Simulation summary

Task: estimate the HSE06 result for a neutral fluorine vacancy defect (Vac_F) (site 1 of 2) in PbGe2F6 [C2/m] (36-atom simulation cell) (remark: doubtful).
Answer: calculated widest gap near the Fermi level 1.695 eV

Task: estimate the HSE06 result for a neutral bromine vacancy defect (Vac_Br) in BaClBr [Pnma] (24-atom simulation cell).
Answer: calculated widest gap near the Fermi level 4.434 eV, calculated gap between filled and empty levels 0.874 eV, net spin moment of the cell 1 μB and largest spin moment on one atom 0.038 μB

Q: What does HSE06 give for an arsenic-for-oxygen substitution (As_O) in cubic ZnO2 (1 of 32 replaced)?
A: The calculated widest gap near the Fermi level is 2.389 eV, the calculated gap between filled and empty levels is 0.637 eV, the net spin moment of the cell is 1 μB and the largest spin moment on one atom is 0.285 μB.
When ZnO2 (Pa-3) is measured, the band gap is 4.5 eV (nanostructure, optical measurement).

Q: What does HSE06 give for Na2LiIrCl6 [R3]?
A: The calculated widest gap near the Fermi level is 3.897 eV and the calculated gap between filled and empty levels is 3.897 eV.

Task: estimate the r2SCAN+D3(BJ) result for P substituting for S in NiN2S2 [C2/m] (25% P).
Answer: calculated widest gap near the Fermi level 0.208 eV and calculated gap between filled and empty levels 0.000 eV

Task: estimate the r2SCAN+rVV10 result for a neutral nitrogen-on-carbon antisite defect (N_C) (3-fold site) in K3CuC4N4 [R3c] (24-atom simulation cell).
Answer: calculated widest gap near the Fermi level 2.517 eV and calculated gap between filled and empty levels 0.950 eV

Task: estimate the HSE06 result for a bismuth-for-antimony substitution (Bi_Sb) in KLi2Sb [R3m] (1 of 8 replaced).
Answer: calculated widest gap near the Fermi level 0.895 eV and calculated gap between filled and empty levels 0.895 eV

Q: What does HSE06 give for a neutral gallium vacancy defect (Vac_Ga) (site 5 of 6) in Ga6P3As2Sb [Cm] (36-atom simulation cell)?
A: The calculated widest gap near the Fermi level is 0.940 eV and the calculated gap between filled and empty levels is 0.000 eV.

Q: What does r2SCAN+D4 give for a neutral phosphorus-on-gallium antisite defect (P_Ga) (site 4 of 4) in Ga4Al2N5P [Cm] (36-atom simulation cell)?
A: The calculated widest gap near the Fermi level is 0.643 eV and the calculated gap between filled and empty levels is 0.643 eV.

Task: estimate the DD-RSH-CAM result for BaAl2Ti2O8 [P-3].
Answer: calculated widest gap near the Fermi level 8.719 eV and calculated gap between filled and empty levels 8.719 eV

Task: estimate the M05-2X result for a phosphorus-for-nitrogen substitution (P_N) (site 3 of 6) in Sc4In3AlN8 [Pmm2] (1 of 16 replaced).
Answer: calculated widest gap near the Fermi level 3.808 eV and calculated gap between filled and empty levels 3.808 eV

Q: What does LDA give for a cobalt-for-magnesium substitution (Co_Mg) in CaIrO3-type MgGeO3 (1 of 6 replaced) (remark: doubtful)?
A: The calculated widest gap near the Fermi level is 0.743 eV.
In experiments on undoped MgGeO3 (Pbca), the optical gap is 5.68 eV (polycrystal, 295 K, diffuse reflectance).

Task: estimate the HSE06 result for a chlorine-for-selenium substitution (Cl_Se) (site 2 of 2) in Zn2SeTe [Pmm2] (1 of 6 replaced).
Answer: calculated widest gap near the Fermi level 1.325 eV and calculated gap between filled and empty levels 0.000 eV
As measured, undoped ZnSe0.5Te0.5 (alloy, F-43m) has a band gap of 2.3 eV.

Q: What does LDA give for a neutral yttrium vacancy defect (Vac_Y) in SrYAgSe3 [P2_1/m] (24-atom simulation cell)?
A: The calculated widest gap near the Fermi level is 1.132 eV and the calculated gap between filled and empty levels is 0.000 eV.

Task: estimate the LDA result for a neutral Cd vacancy (site 2 of 8) in Cd8SSeTe6 [Cm] (32-atom cell).
Answer: calculated widest gap near the Fermi level 0.638 eV and calculated gap between filled and empty levels 0.000 eV

Q: What does r2SCANh give for Cs substituting for Ba in Ba3GeO5 [P-43m] (1 in 12)?
A: The calculated widest gap near the Fermi level is 2.608 eV, the calculated gap between filled and empty levels is 0.882 eV, the net spin moment of the cell is 1 μB and the largest spin moment on one atom is 0.489 μB.

Q: What does HSE06 give for a ruthenium-for-vanadium substitution (Ru_V) in B-V2O5 [C2/c] (1 of 8 replaced)?
A: The calculated widest gap near the Fermi level is 1.896 eV, the calculated gap between filled and empty levels is 1.896 eV and the net spin moment of the cell is 3 μB.
In experiments on undoped V2O5 (Pmmn), the band gap is 2.23 eV.

Q: What does HSE06 give for Cd3HgZn4S8 [Pm]?
A: The calculated widest gap near the Fermi level is 2.068 eV and the calculated gap between filled and empty levels is 2.068 eV.

Q: What does HSE06 give for RbCuCl3 [C2/c]?
A: The calculated widest gap near the Fermi level is 2.841 eV, the calculated gap between filled and empty levels is 2.585 eV and the largest spin moment on one atom is 0.651 μB.

Q: What does HISS give for InGa3P2As2 [Amm2]?
A: The calculated widest gap near the Fermi level is 1.698 eV and the calculated gap between filled and empty levels is 1.698 eV.

Task: estimate the HSE06 result for a neutral Ga vacancy in InGaAs2 [P-4m2] (32-atom cell).
Answer: calculated widest gap near the Fermi level 0.500 eV and calculated gap between filled and empty levels 0.000 eV
In the lab, Ga0.5In0.5As (alloy, F-43m) shows a band gap of 0.72 eV (polycrystal, 300 K, direct, n = 5e16 to 2.5e18 cm-3, photoconductivity).

Task: estimate the PBE0 result for ScGaAl4N6 [P3m1].
Answer: calculated widest gap near the Fermi level 4.781 eV and calculated gap between filled and empty levels 4.781 eV

Task: estimate the DD-r2SCANH result for Se substituting for S in BaCuAsS4 [I-4] (6.25% Se).
Answer: calculated widest gap near the Fermi level 2.307 eV and calculated gap between filled and empty levels 2.307 eV

Task: estimate the HSE06 result for a barium-for-strontium substitution (Ba_Sr) in SrSnO3 [Imma] (doped with 12.5% barium).
Answer: calculated widest gap near the Fermi level 3.290 eV and calculated gap between filled and empty levels 3.290 eV
Measurements on undoped SrSnO3 (Pnma) find a band gap of 3.93 eV.

Task: estimate the r2SCAN+rVV10 result for a neutral tin-on-platinum antisite defect (Sn_Pt) in SnPt2S2Se4 [C2/m] (27-atom simulation cell).
Answer: calculated widest gap near the Fermi level 0.771 eV and calculated gap between filled and empty levels 0.771 eV

Task: estimate the HSE06 result for a lead-for-germanium substitution (Pb_Ge) (6-fold site) in BaGe7P12 [R-3] (doped with 14.3% lead).
Answer: calculated widest gap near the Fermi level 1.208 eV and calculated gap between filled and empty levels 1.208 eV
In experiments on undoped BaGe7P12 (R-3), the band gap is 1.6 eV (powder, diffuse reflectance).

Q: What does HSE06 give for a neutral ruthenium vacancy defect (Vac_Ru) in glaserite-type Rb3NaRu2O8 (42-atom simulation cell)?
A: The calculated widest gap near the Fermi level is 2.507 eV, the calculated gap between filled and empty levels is 2.507 eV, the net spin moment of the cell is 16 μB and the largest spin moment on one atom is 1.594 μB.

Q: What does BEEF-vdW give for ScAlO3 perovskite [Pnma]?
A: The calculated widest gap near the Fermi level is 4.624 eV and the calculated gap between filled and empty levels is 4.624 eV.

Task: estimate the LDA result for a manganese-for-calcium substitution (Mn_Ca) in CaGe2O5 [Pbam] (1 of 4 replaced).
Answer: calculated widest gap near the Fermi level 1.404 eV and calculated gap between filled and empty levels 1.404 eV

Task: estimate the LMBJ result for a neutral selenium vacancy defect (Vac_Se) (next to 4 Mg) in Mg2Zn3SSe4 [R3m] (40-atom simulation cell).
Answer: calculated widest gap near the Fermi level 2.370 eV and calculated gap between filled and empty levels 2.370 eV

Q: What does HSE06 give for a neutral boron vacancy defect (Vac_B) in NaSrBO3 [P2_1/c] (48-atom simulation cell) (remark: doubtful)?
A: The calculated widest gap near the Fermi level is 2.270 eV.

Task: estimate the WC result for a nitrogen-for-oxygen substitution (N_O) in Ba2ScBiO6 [R-3] (1 of 18 replaced).
Answer: calculated widest gap near the Fermi level 1.774 eV and calculated gap between filled and empty levels 0.000 eV